| formula | symmetry | case | theory | remark | result | experiment |
|---|---|---|---|---|---|---|
| bare monoclinic HfO2(001) | - | etch step SF6(g) → 2 F (each on 2 Hf) + SF4 (on 1 O) (SF6 breaking its S-F bond), 1.06 nm² cell | r2SCAN+rVV10 | the surface is metastable, as it has a lower form | zero-point correction to the activation barrier (from the adsorbed state) -0.12 eV; zero-point correction to the transition-state energy (relative to the separated reactants) -0.10 eV; zero-point correction to the adsorption energy before reaction 0.01 eV; zero-point correction to the reaction energy (from the separated reactants to the product) 0.00 eV | - |
| indium gallium zinc oxide (InGaZnO4) | P2/m | Se_O center, with its cations ordered, on the O site with 2 Ga + 2 Zn neighbours at a mean 2.03 Å, net spin 1 μB at charge +3 and 0 μB at charge +2, in a metastable form at charge +3 | HISS | one charge is never the lowest (negative U); this method missed its lab check | transition level above valence band (+3/+2) 0.31 eV; transition level below conduction band (+3/+2) 3.74 eV | - |
| NH3* + F* → NH2* + HF* on the Mo/N-terminated β-Mo2N(001) surface | - | - | harmonic transition-state theory on r2SCAN+rVV10//rev-vdW-DF2 | the same calculation in rev-vdW-DF2 missed its lab check on barriers | log10 of the backward rate constant in s⁻¹ (300 °C, per site at unit coverages) 11.9 | - |
| gaseous RhCl(CO)⁻ | - | anion of: carbonylchlororhodium | ωB97M-V//ωB97X-D3(BJ) | - | ground-state spin multiplicity 2 | - |
| oxygen vacancy (V_O) close to the interface between amorphous SiO2 and amorphous InGaZnO4 | - | 3.2 Å into the amorphous SiO2 from interface 1, at a site bonded to 2 Si, Fermi level at the VBM of amorphous InGaZnO4, against O2 molecules | HISS | one site in one model; not checked against measurements | formation energy (charge +1) 4.11 eV; formation energy (charge 0) 5.70 eV | - |
| intermetallic SrNiSn3 | I4mm | - | r2SCAN | - | lattice constant a 4.747 Å; lattice constant c 10.900 Å | a = 4.717 Å (X-ray powder diffraction) |
| trisilylamine adsorbed on bare TiN(100) | - | coverage 0.86 per nm², intact | r2SCAN+rVV10 | at best metastable, as a reacted form is lower in r2SCAN+rVV10 | shortest bond from adsorbate N to surface Ti 2.42 Å; shortest bond from adsorbate H to surface Ti 1.98 Å; shortest bond from adsorbate Si to surface N 1.75 Å; largest change in Si-H bond length on adsorption 0.141 Å; largest change in Si-N bond length on adsorption 0.094 Å | - |
| intermetallic Os2Al3 | I4/mmm | Va_Al center, the 2a Al site | r2SCAN + dilute-defect thermodynamics | not checked against measurements | effective formation energy at low temperature (stoichiometric crystal) 3.99 eV | - |
| aqueous silicon–hydrogen bond oxidation in the SiH(SiH3)2–H cluster model of Si with ClO⁻ as the oxidant | - | 3 further explicit waters, etchant at 1 mol/L, multistep oxidation | LC-ωPBE-D3(BJ)/SMD//B3LYP-D4 | this method missed its lab check | Gibbs energy of the reactant complex relative to the separated reactants (25 °C) 43.9 kJ/mol; Gibbs energy of the first transition state relative to the separated reactants (Si-O forms, 25 °C) 56.7 kJ/mol; Gibbs energy of the intermediate relative to the separated reactants (adduct, 25 °C) 55.3 kJ/mol; Gibbs energy of the second transition state relative to the separated reactants (H-O forms, Si-H breaks and O-Cl breaks, 25 °C) 126.2 kJ/mol; Gibbs energy of the product complex relative to the separated reactants (25 °C) -358.1 kJ/mol | - |
| Ru(0001) with N at the transition state for inward diffusion | - | the most weakly bound atom of an adsorbed layer of 5.2 N atoms/nm² (3 per cell), with the others left on the surface, between its most stable site up to 2.15 Å deep and that 2.15 to 4.3 Å deep | rev-vdW-DF2 | - | height of N above the clean surface's top atoms -2.11 Å; distance from N to the nearest Ru 1.84 Å; distance from N to the nearest other N of the layer 3.55 Å; Bader charge of N -0.94 e | - |
| gas-phase dissociation AlH2(NHtBu) → AlH2 + NHtBu | - | - | B2GP-PLYP-D3(BJ)//ωB97X-D3(BJ) | not checked against measurements | bond dissociation energy at 0 K 4.37 eV | - |
| cyclo[CH(CH2CH3)CH2CH2CH2CH2] adsorbed on Si-terminated CoSi2(111) | - | - | optB88-vdW//rev-vdW-DF2 | the same calculation in rev-vdW-DF2 missed its lab check on binding energies | harmonic free energy of adsorption at 10 Pa (200 °C) 0.58 eV; harmonic free energy of adsorption at 10 Pa (300 °C) 0.84 eV; harmonic free energy of adsorption at 10 Pa (400 °C) 1.08 eV | - |
| gaseous SiH(NEt2) | - | name: (diethylamido)hydridosilicon | B2GP-PLYP-D3(BJ)//ωB97X-D3(BJ) | not checked against measurements; more diffuse functions might bind the anion more | adiabatic electron affinity 0.02 eV; anion vertical detachment energy 0.07 eV | - |
| amorphous MgAl2O4 | - | reaction Mg-O + H2O → Mg-OH + H-O of one molecule with one Mg-O bond, at one 2.08 Å bond picked as typical, with the attacked Mg bonded to 5 O, and the leaving O to 1 Al and 3 Mg at angles of 89°, 109° and 128° to the bond, with the molecule beside it, before it reacts | r2SCAN+rVV10 | a learned potential made the glass; other bonds change too | distance from the attacked Mg to the leaving O 2.11 Å; distance from the attacked Mg to the molecule's O 3.46 Å; distance from the molecule's O to the transferred H 0.98 Å; distance from the leaving O to the transferred H 1.76 Å | - |
| the gas-phase ligand exchange Cu(iPr-amd) + BH3 → CuH + BH2N(C(CH3)(NCH(CH3)2))(CH(CH3)2) | - | iPr-amd: N,N'-diisopropylacetamidinate | PBE0-D3(BJ)//ωB97X-D3(BJ) | not checked against measurements | reaction enthalpy at 298 K -110.0 kJ/mol | - |
| gaseous C2F4 | - | name: tetrafluoroethylene | ωB97M-V//ωB97X-D3(BJ) | - | vertical ionization energy 10.34 eV; adiabatic ionization energy 9.77 eV | - |
| clean Si(001)-(2×1) with one Sn substituted at the closest like top-layer site that is not bonded to the reaction site | - | reaction SiH4(g) → SiH3* + H* (dissociative adsorption) at the two atoms of one dimer (bare Si and bare Si), 2.36 nm² cell | transition-state theory on r2SCAN+rVV10 | this method missed its lab check on barriers | log10 of the rate of crossing the barrier in s⁻¹ (from the gas at 1 Torr, per free site, 400 °C) 3.4; log10 of the rate of crossing the barrier in s⁻¹ (from the gas at 1 Torr, per free site, 600 °C) 3.3; log10 of the rate of crossing the barrier in s⁻¹ (from the gas at 1 Torr, per free site, 800 °C) 3.3; log10 of the rate of crossing the barrier in s⁻¹ (from the gas at 1 Torr, per free site, 1000 °C) 3.4; log10 of the rate constant of crossing the barrier in s⁻¹ (from the adsorbed state, 400 °C) 10.3; log10 of the rate constant of crossing the barrier in s⁻¹ (from the adsorbed state, 600 °C) 10.6 | - |
| Ir | Fm-3m | isolated 1.11 nm thick (111) slab, 5 atomic layers, with 7.8 O atoms/nm² adsorbed in an ordered layer on the top face, 300 K, current along [1-21] | r2SCAN | not checked against measurements | ballistic conductance per width 22.0 G₀/nm; ballistic conductance per cross-sectional area 1.53 ×10¹⁵ S/m²; ratio to the bulk's ballistic conductance per area 0.770; ratio to the bulk's conductivity (at the same constant relaxation time) 0.547 | - |
| zirconium nitride (ZrN) | Fm-3m | Co_N center | PBEsol on r2SCAN geometries | not checked against measurements | solution energy (against bulk Co and N2) 5.27 eV | - |
| the gas-phase reaction La(NEtMe)3 + NH3 → La(NH2)(NEtMe)2 + HNEtMe | - | - | ωB97M(2)//PBE0-D3(BJ) | not checked against measurements | reaction enthalpy at 298 K -0.3 kJ/mol | - |
| interstitially incorporated Sr in amorphous Si3N4 | - | charge 0, mean over cells | DD-PBE0 on r2SCAN geometries | not checked against measurements; a learned potential made the glass; the guest binds to a flaw of the glass in some cells; a lower path may be missing | barrier to migrate 10 Å from its lowest site 6.44 eV | - |
| the gas-phase dissociative electron attachment e⁻ + InCl2(OSiH3) → InCl(OSiH3)⁻ + Cl | - | - | CCSD(T)//ωB97X-D3(BJ) | not checked against measurements | thermochemical threshold energy at 0 K 0.34 eV | - |
| tantalum hydride (TaH2) | Fm-3m | r2SCAN structure | HSE06 + Boltzmann transport with a constant mean free path | not checked against measurements | transverse orbital magnetoresistance Δρ/ρ (averaged over three axes, with field times mean free path at 100 T nm) 0.47 %; transverse orbital magnetoresistance Δρ/ρ (averaged over three axes, with field times mean free path at 1000 T nm) 16 %; longitudinal orbital magnetoresistance Δρ/ρ (averaged over three axes, with field times mean free path at 100 T nm) 0.11 %; longitudinal orbital magnetoresistance Δρ/ρ (averaged over three axes, with field times mean free path at 1000 T nm) 3.9 % | - |
| Sc at the Σ5 (210)[001] symmetric tilt grain boundary in fcc Rh | - | one solute atom per 0.81 nm² | PBEsol | the same calculation in r2SCAN missed its lab check | segregation energy from a substitutional site in bulk Rh (negative if bound) (most stable site) -0.63 eV | - |
| isolated neutral Mo–Pt atom pair | - | lowest electronic state found, positive if the Pt end is positive | scalar-relativistic r2SCAN | - | dipole moment (1.4 Å apart) 0.67 D; dipole moment (1.5 Å apart) 0.58 D; dipole moment (1.6 Å apart) 0.44 D; dipole moment (1.8 Å apart) -0.96 D; dipole moment (2 Å apart) -1.73 D; dipole moment (2.2 Å apart) -2.62 D | - |
| an isolated pair of neutral Mn and Pt atoms | - | lowest electronic state found, spin-unrestricted | scalar-relativistic MP2 | unlike r2SCAN's | net number of unpaired spins (1.1 Å apart) 1; net number of unpaired spins (1.4 Å apart) 1; net number of unpaired spins (1.5 Å apart) 1 | - |
| the reaction 2 RuCl2(CO)3(g) + 13/3 SiH3N(CH3)2(g) → Ru2Si3(s) + 4/3 SiHCl3(g) + 13/3 CH3NCH2(g) + 6 CO(g) + 8 H2(g) | - | - | RPBE//rev-vdW-DF2 | this method missed its lab check, putting depositions too far uphill | electronic reaction energy 3.42 eV; reaction free energy with each gas at 1 bar (200 °C) -5.90 eV; reaction free energy with each gas at 1 bar (300 °C) -7.56 eV; reaction free energy with each gas at 1 bar (400 °C) -9.23 eV | - |
| amorphous ternary oxide containing indium and gallium in a mole ratio of 3 to 1 | - | O atom (bonded to 1 In and 2 Ga; 2.88 Å from the defect) at an O vacancy holding two H (charge +2; as one H on metal and a hydroxyl; the missing O was bonded to 2 In and 2 Ga; nearest metals Ga at 2.0 Å, In at 2.2 Å, Ga at 2.2 Å, In at 2.7 Å and Ga at 3.4 Å) | r2SCAN | not checked against measurements; a learned potential made the glass; without the cell's charged background, about 0.2 eV higher per unit of positive charge; with the core hole its sign may differ | initial-state O 1s binding-energy shift (relative to its element's mean in the defect-free film) 0.42 eV; initial-state O 1s binding-energy shift (relative to the same atom without the defect) 0.24 eV | - |
| gaseous GeI4 | - | name: germanium tetraiodide | PBE0-D3(BJ)//ωB97X-D3(BJ) | not checked against measurements; probably a little low, as the bonds to iodine come out too short | vertical electron affinity 1.88 eV; anion vertical detachment energy 2.99 eV | - |
| clean NiAl(110) surface with an adsorbed Ru_3 cluster | - | lowest form found, unreacted with the surface | RPBE | the same calculation in r2SCAN+rVV10 missed its lab check; its magnetic state differs between methods | binding energy per atom against isolated adatoms (positive if bound) 0.39 eV; energy to detach one atom as an isolated adatom 0.45 eV; energy per atom relative to the bulk metal 1.69 eV; binding energy per atom against free atoms (positive if bound) 4.29 eV | - |
| intermetallic Al3Zr | I4/mmm | substitutional F (F_Al) in the off-centre configuration, the 4c Al site, D023 structure | r2SCAN | - | relaxation volume (200-site supercell) 2.9 Å³; distance from the defect atom to the nearest Al atom 1.80 Å; displacement of the F defect atom from the center of its site 1.15 Å; Bader charge of the F defect atom -0.97 e | - |
| B-O5Ta2 | C2/c | Br_O center, on the 4e site with 2 Ta neighbours at a mean 1.91 Å | r2SCAN | - | distance from the Br atom to its nearest neighbour, O (charge +3) 1.85 Å; displacement of the Br atom from the lattice site (charge +3) 0.83 Å; distance from the Br atom to its nearest neighbour, Ta (charge +1) 2.51 Å; displacement of the Br atom from the lattice site (charge +1) 0.58 Å | - |